Au₄Ga₄U₃ (C2/m) by DFT (r2SCAN) => maximum magnetic moment on an individual atom 2.75 Bohr magnetons, magnetisation μ_0M 0.00 T, abs((N_↑ − N_↓)/(N_↑ + N_↓)) at E_F 0.0 %, energy of the lowest non-ferromagnetic order relative to the ferromagnetic state -32 meV per magnetic atom
LiHgMoO4 (P-1) by DFT (r2SCAN) => calculated E_g (direct) 3.03 eV
AgCrF₃ (C2/c) by r²SCAN+U => V/N 13.2 Å³ per atom
B₄Cl₄S₆ (P1) by r²SCAN+D4 => crystallographic density D_x 1.87 g/cm^3
MnMo₂O₈ (P-1) by r²SCAN+U => net magnetization 0.00 Bohr magnetons per atom
Al₃FeNi₂ (P-3m1) by DFT (r2SCAN) => formation enthalpy -0.52 eV atom⁻¹
K3Nb3O6(BO3)2 (P31m) by DFT-PBE => formation enthalpy -2.53 eV atom⁻¹
Ga₄SSe₃ (P3m1) by hybrid DFT (HSE06) => calculated band gap E_g 2.11 eV
A-type Lu₂O₃ (P-3m1) by hybrid DFT (HSE06) => calculated E_g (direct) 5.47 eV, crystallographic density D_x 10.33 g/cm^3 [observed: Lu2O3 (Ia-3): band gap = 5.79 eV (optical spectra), density = 9.4 g/cm³ (powder)]
KCu3V4O12 (Im-3) by DFT (r2SCAN) => crystallographic density D_x 5.41 g/cm^3, formation energy with respect to competing phases 75 meV/atom, cohesive energy (E_coh) 5.27 eV atom⁻¹, density of states at the Fermi level 0.24 per eV per atom
layered perovskite K₂La₂O₁₀Ti₃ by DFT (r2SCAN) => net magnetization 0.00 Bohr magnetons per atom
LuNi4In (F-43m), element: H by DFT (r2SCAN) => average binding energy of interstitial H 0.16 eV atom⁻¹, ΔV/V_0 on H insertion 5.4 %, hydrogen uptake in atoms per formula unit 1, energy of the H-filled structure relative to competing phases 17 meV/atom, absolute value of the volume change per inserted hydrogen atom 4.5 Å^3
ScCo2Ge (Fm-3m) by DFT (r2SCAN) => bulk elastic modulus 146 GPa
KBiFe2O5 (P4/mmm) by r²SCAN+U => calculated E_g (direct) 2.32 eV [observed: KBiFe2O5 (orthorhombic, brownmillerite family, Pna21): band gap = 1.59 eV (direct)]
IrRhSn₂Ta₂ (Pmma) by DFT (r2SCAN) => formation enthalpy -0.23 eV atom⁻¹
MnRhZn (P4/mmm) by DFT (r2SCAN) => V/N 14.0 Å³ per atom
cubic BaCoO₃ by DFT (r2SCAN) => V/N 12.0 Å³ per atom [observed: BaCoO3 (P-6m2): volume = 13.11 Å³/atom (diffraction)]
NaS₇SiY₃ (P6₃) by r²SCANh => formation enthalpy -1.89 eV atom⁻¹
FeKO₄Ti (Pc) by r²SCAN+U => maximum magnetic moment on an individual atom 3.76 Bohr magnetons, magnetisation μ_0M 0.00 T, energy of the lowest non-ferromagnetic order relative to the ferromagnetic state -8.2 meV per magnetic atom
W2Be2C3 (P63/mmc) by DFT (r2SCAN) => formation enthalpy -0.21 eV atom⁻¹
As₄Te₃ (R-3m) by r²SCAN+rVV10 => formation enthalpy 0.06 eV atom⁻¹
AsMn₂Te (I4/mmm) by r²SCAN+rVV10 => net magnetization 0.00 Bohr magnetons per atom
CaNaP (F-43m) by r²SCAN+rVV10 => net magnetization 0.00 Bohr magnetons per atom
MnSi₂Zr (Immm) by DFT (r2SCAN) => formation enthalpy -0.64 eV atom⁻¹